DFT results

When Ag$_{2}$LiGe in No. 225 is calculated with DFT (PBEsol), the elastic constant C44 is 55.63 GPa, the Drude plasma energy (mean over directions) is 6.653 eV, the resistivity times mean free path, ρλ (mean over directions) is 11.63 10⁻¹⁶ Ω m² and the Poisson's ratio (Hill average) is 0.349.
When SbGa$_{2}$As$_{3}$ in No. 44 is calculated with DFT (PBE), the density is 5.173 g/cm³, the mean distance to the nearest neighbour is 2.553 Å, the lattice constant a is 4.051 Å, the lattice constant b is 14.47 Å, the lattice constant c is 5.320 Å and the mean distance from the Sb site to its 4 nearest neighbours is 2.780 Å.
We ran WC on CdCl$_{2}$ in No. 136 and found that its volume is 24.9 Å³/atom. In the lab, CdCl2 (R-3m) shows a volume of 24.94 Å³/atom (diffraction).
We ran HSE06@PBE on Ga5InN6 in P3m1 (+1% biaxial strain in the (0001) plane) and found that its theoretical band gap is 1.95 eV.
When Ag$_{2}$YTm in No. 225 (biaxially strained by +1.5% in the (111) plane, cell otherwise fixed) is calculated with DFT (PBE), the density of states within about 0.2 eV of the Fermi level is 2.395 states/eV per atom, the mean Fermi velocity is 1.570 10⁵ m/s, the spin polarisation near the Fermi level is -72.42 %, the largest spin moment on one atom is 1.324 μB, the energy relative to the unstrained cell is 4.495 meV/atom and the mean in-plane stress, positive in tension is 1.968 GPa.
When TiLa$_{2}$MgO$_{6}$ in No. 14 (at p = 12 GPa) is calculated with HSE06 hybrid DFT, the theoretical smallest direct gap is 4.979 eV.
When AgCuIn in P3m1 is calculated with DFT (PBE), the volume is 17.6 Å³/atom.
We ran PBE+U on MnSr$_{2}$P$_{2}$O$_{9}$ in No. 11 and found that its net moment is 0.21 μB/atom.